Computed values

With CHGNet 0.3.0 (machine-learned potential), we obtain for rhombohedral trinickel diselenide in R32 (-1.5% biaxial strain in the (0001) plane) (remark: without LO-TO splitting) a highest optical phonon frequency at Γ of 214 cm⁻¹.
Experimentally, C (Fd-3m) has a highest zone-centre phonon of 1332 cm⁻¹ (diamond, single crystal, Raman). Calculations on cubic diamond (carbon) with r2SCAN (remark: without LO-TO splitting) yield a highest optical phonon frequency at Γ of 1323 cm⁻¹.
As measured, ZrO2 (P21/c) has a highest zone-centre phonon of 757 cm⁻¹ (monoclinic, highest Raman-active mode, Raman spectroscopy). With PET-OMat-S (machine-learned potential), we obtain for monoclinic ZrO2 in P21/c (remark: without LO-TO splitting) a highest optical phonon frequency at Γ of 719 cm⁻¹.
Calculations on Al₄SbAs₃ in P4̄3m (+0.75% biaxial strain in the (001) plane) with PBEsol (remark: without LO-TO splitting) yield a highest optical phonon frequency at Γ of 379 cm⁻¹.
When unstrained KF (Fm-3m) is measured, the highest zone-centre phonon is 185.8 cm⁻¹. Calculations on rock-salt potassium fluoride (+2.4% biaxial strain in the (001) plane, other dimensions held) with LDA (remark: without LO-TO splitting) yield a highest optical phonon frequency at Γ of 218 cm⁻¹.
Calculations on hexagonal close-packed rhodium with LDA (remark: without LO-TO splitting) yield a highest optical phonon frequency at Γ of 261 cm⁻¹.
Calculations on InGaAlAs₃ in P3m1 with SevenNet-0 (machine-learned potential) (remark: without LO-TO splitting) yield a highest optical phonon frequency at Γ of 289 cm⁻¹.
With GFN1-xTB (tight binding), we obtain for Ge₃C in P3m1 (remark: without LO-TO splitting) a highest optical phonon frequency at Γ of 499 cm⁻¹.
Calculations on InGaPAs in P3m1 with PBEsol (remark: without LO-TO splitting) yield a highest optical phonon frequency at Γ of 337 cm⁻¹.
With MEAM (force field), we obtain for FeMn₂ in P3̄m1 (remark: without LO-TO splitting) a highest optical phonon frequency at Γ of 218 cm⁻¹.
In experiments on unstrained SiC (3C (zinc blende), F-43m), the highest zone-centre phonon is 797.5 cm⁻¹ (292 K, FTIR reflectance). Calculations on 3C-silicon carbide (+1% biaxial strain in the (001) plane) with PBEsol (remark: without LO-TO splitting) yield a highest optical phonon frequency at Γ of 776 cm⁻¹.
Calculations on Ba₂BiNbO₆ in P4/mmm with MACE-MPA-0 (machine-learned potential) (remark: without LO-TO splitting) yield a highest optical phonon frequency at Γ of 672 cm⁻¹.